Simulation summary

r2SCAN predicts that GeSi8C [R3m] has a theoretical density of 2.787 g/cm3, an average nearest-neighbour interatomic distance of 2.225 angstrom, an a of 3.728 angstrom, a lattice constant c of 45.93 angstrom and an average Ge-site bond length (4 nearest neighbors) of 2.343 angstrom.
r2SCAN predicts that V2MoFe [F-43m] (remark: doubtful) has a theoretical density of 7.783 g/cm3, an average nearest-neighbour interatomic distance of 2.600 angstrom, an a of 6.005 angstrom and an average Fe-site bond length (8 nearest neighbors) of 2.600 angstrom.
r2SCAN predicts that PbSnNi6 [Cmmm] has a theoretical density of 10.88 g/cm3, an average nearest-neighbour interatomic distance of 2.601 angstrom, an a of 5.372 angstrom, a cell parameter along the b axis of 7.150 angstrom, a lattice constant c of 5.387 angstrom and an average distance between Sn and its 12 nearest neighbours of 2.625 angstrom.
r2SCAN predicts that AuBa2Si [R3m] has a theoretical density of 5.235 g/cm3, an average nearest-neighbour interatomic distance of 3.001 angstrom, an a of 4.533 angstrom, a lattice constant c of 26.72 angstrom and an average Au-site bond length (3 nearest neighbors) of 2.617 angstrom.
r2SCAN predicts that Ir2CaSiGe [I4mm] has a theoretical density of 10.10 g/cm3, an average nearest-neighbour interatomic distance of 2.546 angstrom, an a of 4.120 angstrom, a lattice constant c of 10.17 angstrom and an average Ir-site bond length (4 nearest neighbors) of 2.419 angstrom.
PBEsol predicts that GaPt2V [Fm-3m] has a theoretical density of 14.52 g/cm3, an average nearest-neighbour interatomic distance of 2.667 angstrom, an a of 6.159 angstrom and an average Pt-site bond length (8 nearest neighbors) of 2.667 angstrom.
r2SCAN gives MgCd2Se2Te [P3m1] a theoretical density of 4.889 g/cm3, an average nearest-neighbour interatomic distance of 2.645 angstrom, an a of 4.412 angstrom, a lattice constant c of 10.77 angstrom and an average Mg-site bond length (4 nearest neighbors) of 2.703 angstrom.
r2SCAN gives Rh5CoNb2 [I4/mmm] a theoretical density of 11.21 g/cm3, an average nearest-neighbour interatomic distance of 2.706 angstrom, an a of 5.429 angstrom, a lattice constant c of 7.629 angstrom, an average distance between Rh and its 12 nearest neighbours of 2.709 angstrom and an average distance between Co and its 12 nearest neighbours of 2.709 angstrom.
r2SCAN gives Mo2TiSi2C5 [P3m1] a theoretical density of 5.005 g/cm3, an average nearest-neighbour interatomic distance of 1.946 angstrom, an a of 3.168 angstrom, a lattice constant c of 13.59 angstrom and an average Mo-site bond length (4 nearest neighbors) of 2.023 angstrom.
HSE06 predicts that In2SeBr4 [I4/mmm] has a theoretical density of 4.104 g/cm3, an average nearest-neighbour interatomic distance of 2.846 angstrom, an a of 7.629 angstrom, a lattice constant c of 8.736 angstrom and an average Br nearest-neighbor distance of 2.595 angstrom.
r2SCAN predicts that orthorhombic perovskite PbSrO3 has a theoretical density of 7.714 g/cm3, an average nearest-neighbour interatomic distance of 2.241 angstrom, an a of 6.013 angstrom, a cell parameter along the b axis of 8.356 angstrom, a lattice constant c of 5.875 angstrom and an average distance between Pb and its 6 nearest neighbours of 2.179 angstrom. Experimentally, PbSrO3 (Pnma) has a density of 7.79 g/cm³ (orthorhombic distorted perovskite) and a = 5.952 Å (14 K, powder XRD, on the paper's own axes).
PBEsol gives HgCl3 [C2] a theoretical density of 4.056 g/cm3, an average nearest-neighbour interatomic distance of 2.405 angstrom and an average Cl-site bond length (2 nearest neighbors) of 2.431 angstrom.
PBEsol predicts that ZrPbO3 [R3c] has a theoretical density of 8.091 g/cm3. As measured, ZrPbO3 (Pbam) has a density of 8.3 g/cm³.
r²SCAN+D3(BJ) gives PtTiZrSe6 [P3m1] a theoretical density of 6.503 g/cm3, an average nearest-neighbour interatomic distance of 2.584 angstrom, an a of 3.686 angstrom, a lattice constant c of 17.53 angstrom and an average Zr-site bond length (6 nearest neighbors) of 2.670 angstrom.
r2SCAN gives Ag2Ba [P6/mmm] a theoretical density of 6.558 g/cm3, an a of 4.850 angstrom, a lattice constant c of 4.389 angstrom and an average Ag-site bond length (3 nearest neighbors) of 2.800 angstrom.
PBEsol predicts that Ir2LaBaGe6 [Amm2] has a theoretical density of 9.059 g/cm3, an average nearest-neighbour interatomic distance of 2.602 angstrom, an a of 6.308 angstrom, a cell parameter along the b axis of 6.304 angstrom, a lattice constant c of 10.11 angstrom and an average La-site bond length (17 nearest neighbors) of 3.382 angstrom.
r2SCAN predicts that Ag2BaS2 [I41/amd] has a theoretical density of 5.166 g/cm3, an average nearest-neighbour interatomic distance of 2.529 angstrom, an a of 6.412 angstrom, a lattice constant c of 13.04 angstrom and an average Ag-site bond length (2 nearest neighbors) of 2.376 angstrom.
r2SCAN predicts that Ga6La [P4/mmm] has a theoretical density of 6.507 g/cm3, an average nearest-neighbour interatomic distance of 2.571 angstrom, an a of 4.299 angstrom, a lattice constant c of 7.694 angstrom and an average La-site bond length (16 nearest neighbors) of 3.337 angstrom.
r2SCAN predicts that Hf3GeO8 [I-42m] has a theoretical density of 9.425 g/cm3, an average nearest-neighbour interatomic distance of 1.937 angstrom, an a of 4.984 angstrom, a lattice constant c of 10.44 angstrom and an average distance between Hf and its 4 nearest neighbours of 2.078 angstrom.
r²SCAN+D3(BJ) gives Bi7AsS12 [Pm] a theoretical density of 6.457 g/cm3, an average nearest-neighbour interatomic distance of 2.600 angstrom, an a of 11.11 angstrom, a cell parameter along the b axis of 3.932 angstrom, a lattice constant c of 11.32 angstrom and a cell angle beta (conventional cell) of 90.84 deg.
r2SCAN gives AgAu2W [P4/mmm] a theoretical density of 16.97 g/cm3, an average nearest-neighbour interatomic distance of 2.835 angstrom, an a of 2.835 angstrom, a lattice constant c of 8.350 angstrom and an average Au-site bond length (12 nearest neighbors) of 2.875 angstrom.
r2SCAN predicts that ordered Cd0.75Mg0.25S0.25Te0.75 [P3m1] has a theoretical density of 4.992 g/cm3, an average nearest-neighbour interatomic distance of 2.713 angstrom, an a of 4.501 angstrom, a lattice constant c of 14.72 angstrom and an average Mg-site bond length (4 nearest neighbors) of 2.778 angstrom.
r2SCAN predicts that MgSiP2 [Cm] has a theoretical density of 2.265 g/cm3, an average nearest-neighbour interatomic distance of 2.289 angstrom, an a of 12.71 angstrom, a cell parameter along the b axis of 3.780 angstrom, a lattice constant c of 7.042 angstrom and a cell angle beta (conventional cell) of 97.80 deg. Experimentally, MgSiP2 (chalcopyrite, I-42d) has a density of 2.29 g/cm³ (from lattice constants).
r2SCAN gives BaRhSnGe2 [I4mm] a theoretical density of 7.274 g/cm3, an average nearest-neighbour interatomic distance of 2.731 angstrom, an a of 4.674 angstrom, a lattice constant c of 10.54 angstrom and an average Rh-site bond length (5 nearest neighbors) of 2.542 angstrom.